r²SCAN run on trigonal Ba2H3Br (P-3m1) finished: lattice constant a = 4.457 Å, lattice constant c = 7.623 Å; vs measured: a = 4.449, c = 7.545 Å (diffraction)
r²SCAN run on orthorhombic Ca8Mg2In (Imm2) finished: lattice constant a = 5.508 Å, lattice constant b = 17.87 Å, lattice constant c = 8.063 Å, density = 2.025 g/cm³, mean distance to the nearest neighbour = 3.317 Å, shortest distance between two atoms = 3.251 Å
r²SCAN run on orthorhombic SrAuAg (Pnma), Ca on the Sr site, sublattice concentration 1/8 finished: lattice constant a = 7.531 Å, lattice constant b = 4.715 Å, lattice constant c = 8.309 Å, mean distance from the doped site to its 16 nearest neighbours = 3.503 Å, change in volume per atom = -1.216 %
r²SCAN run on orthorhombic In4P2AsSb (Amm2) finished: lattice constant a = 4.326 Å, lattice constant b = 8.657 Å, lattice constant c = 24.44 Å